DFT results

When ordered Cd$_{0.5}$Zn$_{0.5}$Cl$_2$ (I$\bar{4}$) ((100) biaxial strain, ε = -1%) is calculated with GGA-PBEsol, the hole mass (harmonic mean over directions) is 1.148 m_e.

When Sr$_2$ZrGeO$_6$ (Fm$\bar{3}$m) is calculated with GGA-PBE, the calculated smallest direct gap is 4.358 eV.

We ran SevenNet-l3i5 (machine-learned potential) on ordered Ge$_{0.5}$Si$_{0.5}$O$_2$ (C2) (remark: without LO-TO splitting) and found that its highest zone-center phonon frequency is 1124 cm⁻¹.

In the lab, unstrained HfO2 (monoclinic, P21/c) shows a smallest direct gap of 5.61 eV (powder, 300 K, diffuse reflectance). When rutile HfO2 (P42/mnm) (+3.6% uniaxial strain along [100]) is calculated with HSEsol, the calculated smallest direct gap is 5.476 eV.

We ran GFN1-xTB (tight binding) on ZrSi$_2$N$_4$ (Cc) (lattice fixed to that of GeSi$_2$N$_4$) and found that its calculated band gap is 1.52 eV.

When GeSc$_2$Te$_4$ (Fmmm) is calculated with SevenNet-0 (machine-learned potential), the energy relative to the I-4m2 order is 20.20 meV/atom.

When hcp Ag (P63/mmc) (-3% biaxial strain in the (0001) plane, other dimensions held) is calculated with LDA, the mean distance to the nearest neighbour is 2.749 Å, the shortest distance from Ag to its first shell of neighbours is 2.749 Å and the longest distance from Ag to its first shell of neighbours is 2.807 Å.

When Ag$_5$InBiO$_6$ (P312) is calculated with LDA, the volume is 14.3 Å³ per atom.